DFT results

Q: What does r²SCAN give for rock-salt ScN (Fm-3m) (+4.5% uniaxial strain along [111])?
A: The average volume per atom is 11.7 Å³/atom.
Experimentally, unstrained ScN (Fm-3m) has a volume of 11.46 Å³/atom (diffraction).

Task: estimate the LDA result for triclinic H2GaCl5 (P1).
Answer: average volume per atom 19.5 Å³/atom

Task: estimate the PBEsol result for cubic Sr2AuP (Fm-3m).
Answer: average volume per atom 25.4 Å³/atom

Q: What does HSE06 give for orthorhombic Cd2HgS2Te (Imm2) (biaxial ε∥ = +3%, (010) plane)?
A: The average volume per atom is 29.5 Å³/atom.

Q: What does r²SCAN+D3(BJ) give for monoclinic K2Na2GeO4 (C2/m)?
A: The average volume per atom is 14.2 Å³/atom.

Q: What does PBEsol give for tetragonal Ag2ZnSiTe4 (I-4)?
A: The average volume per atom is 28.9 Å³/atom.

Q: What does HISS give for ZrNi3Si2 (P6/mmm) (remark: doubtful)?
A: The average volume per atom is 12.8 Å³/atom.

Task: estimate the r²SCAN+D3(BJ) result for monoclinic TiSn2Se6 (C2/m).
Answer: average volume per atom 25.1 Å³/atom

Task: estimate the PET-MAD-S 1.6 (machine-learned potential) result for orthorhombic BaCaCdAs2 (Cmc21).
Answer: average volume per atom 28.4 Å³/atom

Task: estimate the r²SCAN+SOC result for orthorhombic NbWAl (Imma).
Answer: average volume per atom 16.5 Å³/atom

Q: What does HSE06 give for orthorhombic ordered In0.5Ga0.5P0.5Sb0.5 (Pmm2) (+1.5% uniaxial deformation along [100])?
A: The average volume per atom is 27.3 Å³/atom.

Task: estimate the r²SCAN result for orthorhombic AlBNP (Pmm2) (+2.4% uniaxial deformation along [001]).
Answer: average volume per atom 11.3 Å³/atom

Q: What does r²SCAN+D3(BJ) give for P3Cl (Cmc21)?
A: The average volume per atom is 20.0 Å³/atom.

Q: What does LDA give for LiO (P42/mnm) (-3% biaxial strain in the (001) plane)?
A: The average volume per atom is 9.1 Å³/atom.
Experimentally, unstrained LiO (P63/mmc) has a volume of 8.47 Å³/atom (diffraction).

Task: estimate the MACE-MPA-0 (machine-learned potential) result for rhombohedral ordered PbS0.4Se0.4Te0.2 (R3m) (-1% uniaxial deformation along [0001]).
Answer: average volume per atom 29.9 Å³/atom

Q: What does optB88-vdW give for trigonal MgHg2Zn3Se6 (P3m1)?
A: The average volume per atom is 26.3 Å³/atom.

Q: What does PET-OMAD-S (machine-learned potential) give for orthorhombic TiNbWAl (Cmm2)?
A: The average volume per atom is 16.2 Å³/atom.

Task: estimate the r²SCAN+rVV10+SOC result for rhombohedral InGa5BSb7 (R3m).
Answer: average volume per atom 27.8 Å³/atom

Q: What does revTPSS give for C54 RuAl2 (under an applied pressure of 4 GPa)?
A: The average volume per atom is 13.5 Å³/atom.

Task: estimate the PET-OMat-S+D3(BJ) (machine-learned potential) result for 3R-AgInO2 (-1% uniaxial deformation along [11-20]).
Answer: average volume per atom 14.9 Å³/atom
Experimentally, unstrained AgInO2 (R-3m) has a volume of 14.63 Å³/atom (diffraction).

Task: estimate the optB88-vdW result for tetragonal Nb2MoZn (P4/mmm) (-0.75% uniaxial deformation along [110]).
Answer: average volume per atom 16.7 Å³/atom

Q: What does CHGNet 0.3.0+D3(BJ) (machine-learned potential) give for tetragonal ordered AgBr0.2I0.8 (I4/mmm) (biaxial ε∥ = +2%, (110) plane)?
A: The average volume per atom is 27.2 Å³/atom.

Task: estimate the r²SCAN result for KNaLi2Be4P4 (C2/m).
Answer: average volume per atom 16.5 Å³/atom

Task: estimate the vdW-DF3-opt1 result for Zr2ZnC (R-3m).
Answer: average volume per atom 16.3 Å³/atom

Q: What does HSE06 give for monoclinic ordered GeS0.4Te0.6 (Cm)?
A: The average volume per atom is 25.1 Å³/atom.

Q: What does vdW-DF-cx give for L12 Pt3Ge?
A: The average volume per atom is 15.2 Å³/atom.

Task: estimate the LDA result for monoclinic ordered IrBiSe0.5S0.5 (P21).
Answer: average volume per atom 19.8 Å³/atom

Task: estimate the r²SCAN result for Mg4ZnS2Te2Se (Cm).
Answer: average volume per atom 26.6 Å³/atom

Q: What does HSE06 give for trigonal Ra2ZnF6 (P-3m1)?
A: The average volume per atom is 15.7 Å³/atom.

Task: estimate the PBEsol result for monoclinic Ti4RhAu7 (C2/m).
Answer: average volume per atom 16.3 Å³/atom

Q: What does r²SCAN give for MgZrCo4 (F-43m)?
A: The average volume per atom is 13.5 Å³/atom.

Q: What does r²SCAN give for rhombohedral ordered Cd0.6Hg0.4S (R3m)?
A: The average volume per atom is 25.6 Å³/atom.